First-principles data

Q: What does r2SCAN+rVV10 give for Sn2GeS3 (Pmn21)?
A: The atomic volume is 23.4 A^3/atom.

Q: What does r2SCAN give for tetragonal CsNa2Ba2H5I2 (I4/mmm, tetragonal)?
A: The atomic volume is 24.7 A^3/atom.

Task: estimate the r2SCAN result for hexagonal KZr2O2N (P63/mmc, hexagonal).
Answer: atomic volume 13.5 A^3/atom

Task: estimate the r2SCAN result for monoclinic InAl2P3 (indium aluminum phosphide) (Cc, monoclinic).
Answer: atomic volume 22.1 A^3/atom

Task: estimate the r2SCAN+rVV10 result for rhombohedral HgSn10As30 (mercury tin arsenide) (R-3m, rhombohedral).
Answer: atomic volume 24.8 A^3/atom

Task: estimate the r2SCAN+rVV10 result for monoclinic Be2GaAlSbAsTe2 (P21, monoclinic).
Answer: atomic volume 24.0 A^3/atom

Q: What does r2SCAN give for orthorhombic Sr2ZrGeO6 (Pnma, orthorhombic)?
A: The atomic volume is 15.1 A^3/atom.

Task: estimate the rev-vdW-DF2 result for triclinic Cs3Li2GeAsP2 (P-1, triclinic).
Answer: atomic volume 27.9 A^3/atom

Q: What does r2SCAN give for hexagonal CsTh6Ga2Al5Ge2Si9 (P-6m2, hexagonal)?
A: The atomic volume is 22.4 A^3/atom.

Q: What does r2SCAN+rVV10 give for orthorhombic ZrTaO3F3 (Pnma, orthorhombic)?
A: The atomic volume is 16.0 A^3/atom.

Task: estimate the HSE06 result for orthorhombic Mg2TiO4 (magnesium titanium oxide) (Pnma, orthorhombic).
Answer: atomic volume 11.2 A^3/atom

Task: estimate the PBEsol result for Ba2Sc8Ir5Cu3 (I4/mmm).
Answer: atomic volume 20.0 A^3/atom

Task: estimate the r2SCAN result for tetragonal LaNi2SbP (P4/nmm, tetragonal).
Answer: atomic volume 17.9 A^3/atom

Task: estimate the r2SCAN result for rhombohedral Ba-Pt-Ag-Cd compound Ba2Pt3Ag8Cd6 (R-3m, rhombohedral).
Answer: atomic volume 21.2 A^3/atom

Task: estimate the r2SCAN result for orthorhombic TaO(AsO4) (Cmc21, orthorhombic).
Answer: atomic volume 15.6 A^3/atom

Q: What does LDA give for hexagonal La-Os compound LaOs (P63/mmc, hexagonal)?
A: The atomic volume is 24.7 A^3/atom.

Task: estimate the r2SCAN result for (NH4)4KMgZn6In2F21 (P1).
Answer: atomic volume 9.4 A^3/atom

Q: What does r2SCAN give for monoclinic Sn4B2O11 (P2, monoclinic)?
A: The atomic volume is 11.5 A^3/atom.

Q: What does r2SCAN give for orthorhombic Pd8As (palladium arsenide) (Cmmm, orthorhombic)?
A: The atomic volume is 15.5 A^3/atom.

Q: What does r2SCAN give for ScZrPd (P4/nmm)?
A: The atomic volume is 20.0 A^3/atom.

Task: estimate the r2SCAN result for rhombohedral La-Pd compound La3Pd2 (R-3, rhombohedral).
Answer: atomic volume 28.2 A^3/atom

Q: What does r2SCAN give for Ni3CuZn4 (Pmm2)?
A: The atomic volume is 11.8 A^3/atom.

Q: What does HSE06 give for rhombohedral Ba2TaSbO6 (R3, rhombohedral)?
A: The atomic volume is 16.4 A^3/atom.

Task: estimate the HSEsol result for monoclinic BaMg16Zn15Te32 (barium magnesium zinc telluride) (C2, monoclinic).
Answer: atomic volume 31.1 A^3/atom

Q: What does HSE06 give for tetragonal V2O5 (vanadium oxide) (P42/mbc, tetragonal)?
A: The atomic volume is 16.8 A^3/atom.
Experimentally, V2O5 (Pmmn) has a volume of 12.91 Å³/atom (diffraction).

Task: estimate the r2SCAN result for tetragonal Cd3SiAs2S2 (P-4m2, tetragonal).
Answer: atomic volume 24.8 A^3/atom

Task: estimate the r2SCAN result for trigonal Ni4TiGeRe4Te2O28 (P312, trigonal).
Answer: atomic volume 13.0 A^3/atom

Q: What does r2SCAN give for tetragonal BaSc12S14 (barium scandium sulfide) (P4/mmm, tetragonal)?
A: The atomic volume is 19.5 A^3/atom.

Task: estimate the r2SCAN result for monoclinic Ti4Co7Si4 (titanium cobalt silicide) (C2/c, monoclinic).
Answer: atomic volume 12.0 A^3/atom

Q: What does r2SCAN give for triclinic NaSr4GdAg6(AsO4)6 (P1, triclinic)?
A: The atomic volume is 14.7 A^3/atom.

Q: What does r2SCAN+rVV10 give for trigonal Ac2SiCl2 (P-3m1, trigonal)?
A: The atomic volume is 31.4 A^3/atom.

Task: estimate the r2SCAN result for rock salt LaP.
Answer: atomic volume 28.0 A^3/atom
As measured, it has a volume of 27.18 Å³/atom (diffraction).